DFT results

Calculations on wadsleyite (Mg2SiO4) in Imma with GGA-PBEsol (remark: doubtful) yield a m_h* (harmonic average over directions) of 2.268 m_0.
Calculations on hcp Zn (ε_[0001] = -2%, uniaxial) with r²SCAN yield a calculated band gap of 0.00 eV. In the lab, unstrained Zn (P63/mmc) shows a band gap of 0 eV (a metal, no gap).
Calculations on monoclinic GeSi6Sn in Cm, no. 8 ((010)-plane biaxial strain: +1.6%, cell clamped out of plane) with vdW-DF-cx yield a calculated direct band gap of 0.554 eV.
With MS2, we obtain for Mn2SeTe in P4/mmm (remark: not the ground state) a total magnetic moment per atom of 2.42 μB per atom.
With MACE-MPA-0 (machine-learned potential), we obtain for InGaNAs in R3m a lowest zone-centre optic mode frequency (negative when imaginary) of 66.16 1/cm.
Calculations on monoclinic InN8Sc4Y3 in Pm, no. 6 with PBE0 yield a calculated band gap of 2.24 eV.
With GGA-PBE, we obtain for rutile O2W in P42/mnm, no. 136 a N(E) within ~0.2 eV of E_F of 0.248 states/eV per atom.
Calculations on hexagonal Co3CrNb2 in P63/mmc, no. 194 with PET-OMat-S (machine-learned potential) yield a C44 of 80.77 GPa, a VRH Poisson's ratio of 0.292, a longitudinal acoustic velocity (polycrystalline average) of 6.102 km s⁻¹, a polycrystalline transverse sound velocity of 3.304 km s⁻¹ and a Debye temperature derived from elastic moduli of 467.5 K.
Calculations on CdZn2SSe2 in P3m1 (at 0.5 GPa) with GGA-PBEsol yield an a-axis lattice constant of 4.014 Å, a lattice parameter c of 9.859 Å, a ρ of 5.228 g/cc, an average distance from each atom to its closest neighbor of 2.403 Å, a smallest first-neighbour distance of sulfur of 2.306 Å and a distance from sulfur to the furthest atom in its first coordination sphere of 2.493 Å.
Calculations on tetragonal GeRu2Si in P4/mmm, no. 123 (-1% (110) biaxial strain) with GGA-PBEsol yield a mean atomic volume of 12.8 Å^3/atom.
Calculations on Bi7Br3 in C2/m (at 3 GPa) with GGA-PBEsol yield an a-axis lattice constant of 15.37 Å, a unit-cell edge length b of 5.762 Å, a lattice parameter c of 7.127 Å, a ρ of 9.598 g/cc, an average distance from each atom to its closest neighbor of 2.956 Å and a smallest first-neighbour distance of bromine of 2.791 Å.
With GGA-PBEsol, we obtain for rhombohedral NiPtTe2 in R3m, no. 160 ((0001)-plane biaxial strain: +1.6%, cell clamped out of plane) a N(E) within ~0.2 eV of E_F of 0.518 states/eV per atom, a ⟨v_F⟩ of 6.647 10⁵ m/s, an energy relative to the unstrained structure of 6.483 meV/atom and a ⟨σ_∥⟩ (tension positive) of 3.139 GPa.
With PET-MAD-S 1.6 (machine-learned potential), we obtain for orthorhombic Cs3F4Rb in Cmmm, no. 65 (ε_[100] = -0.75%, uniaxial) a mean atomic volume of 25.9 Å^3/atom.
Calculations on 2H-CrSe2 (+2% (0001) biaxial strain) with rVV10 yield an energy relative to the unstrained structure of 8.434 meV/atom and a ⟨σ_∥⟩ (tension positive) of 3.558 GPa.
Calculations on Sc2Ti2O7 in C2/m (+0.75% biaxial strain in the (010) plane) with GGA-PBEsol yield an energy relative to the unstrained structure of 0.881 meV/atom and a ⟨σ_∥⟩ (tension positive) of 1.603 GPa.
Calculations on hexagonal MoReS2Se2 in P-6m2, no. 187 (6 GPa) with PBE+D3(BJ) (remark: doubtful: the cells may be in different spin or electronic states, so their differences needn't come from the stated change) yield an electronic density of states at the Fermi level N(E_F) of 0.737 states/eV per atom.
Calculations on tetragonal IrScSi3 in I4mm, no. 107 with GGA-PBEsol yield a ρ of 6.640 g/cc, an average distance from each atom to its closest neighbor of 2.437 Å, an a-axis lattice constant of 4.057 Å, a lattice parameter c of 9.767 Å and an average Sc-site bond length (17 nearest neighbors) of 3.155 Å.
With DFT-LDA, we obtain for cubic BaNaNbO6Zr in F-43m, no. 216 (at the lattice parameters of NaSrZrNbO6) an average distance from each atom to its closest neighbor of 2.145 Å and an average Ba-site bond length (12 nearest neighbors) of 2.838 Å.
Calculations on NiFe in C2/m (+1.6% uniaxial strain along [001], other dimensions held) with GGA-PBE yield an average distance from each atom to its closest neighbor of 2.469 Å, a smallest first-neighbour distance of nickel of 2.469 Å and a distance from nickel to the furthest atom in its first coordination sphere of 2.602 Å.
Calculations on hexagonal C2NbV in P-6m2, no. 187 with r²SCAN yield a total magnetic moment per atom of 0.33 μB per atom.
With r²SCAN, we obtain for trigonal LuO3Y in P3m1, no. 156 a m_h* (harmonic average over directions) of 0.991 m_0.
Calculations on cubic MoSiV in F-43m, no. 216 with MACE-MPA-0 (machine-learned potential) yield a lowest zone-centre optic mode frequency (negative when imaginary) of 196.8 1/cm.
With AM05, we obtain for demicheleite-(I) (BiIS) in Pnma, no. 62 (ε_[100] = -4.5%, uniaxial) a m_h* (harmonic average over directions) of 1.609 m_0.
Calculations on FeB-type SiTi in Pnma, no. 62 (ε_[010] = -1%, uniaxial) with DFT-LDA yield a mean atomic volume of 14.1 Å^3/atom.